Simulation summary

Formula & Space group & Case & Theory & Mean atomic volume [Å3/atom] & expt. \\
\hline
scheelite-type MoCaO$_4$ & I4$_1$/a, no. 88 & -1.5% uniaxial strain along [110] & GGA-PBEsol & 12.7 & unstrained MoCaO4 (I41/a): volume = 12.99 Å³/atom (298 K, diffraction) \\
NiSbTe & Pmn2$_1$, no. 31 & - & HSE & 21.6 & - \\
Ca$_4$Sr$_2$TeSe$_5$ & C2/m, no. 12 & - & HSE & 28.8 & - \\
Cs2Rb2OIBr & I4mm & - & r²SCAN & 41.5 & - \\
SnSi7 & Amm2 & - & PET-OMAD-S (machine-learned potential) & 21.6 & - \\
ordered Mg$_{0.75}$Cd$_{0.25}$O & Pmmm, no. 47 & - & PET-OMat-S+D3(BJ) (machine-learned potential) & 10.5 & - \\
SiC$_2$As$_4$ & Pn$\bar{3}$m, no. 224 & - & MS0 & 70.8 & - \\
Cs-Cu-Au-Ag compound Cs$_4$CuAu$_2$Ag & Pmm2, no. 25 & - & AM05 & 38.9 & - \\
potassium lithium palladium chloride (KLiPdCl$_6$) & P312, no. 149 & -0.8% biaxial strain in the (11-20) plane & GGA-PBEsol & 26.0 & - \\
Hf-Ru-Ni compound Hf$_2$Ru$_3$Ni & R$\bar{3}$m, no. 166 & - & LDA & 14.8 & - \\
Ba-Pt-Cu compound Ba$_2$PtCu & R3m, no. 160 & - & optPBE-vdW & 36.8 & - \\
NbCo3Al2 & P4/mmm & at 5 GPa & r²SCAN & 11.9 & - \\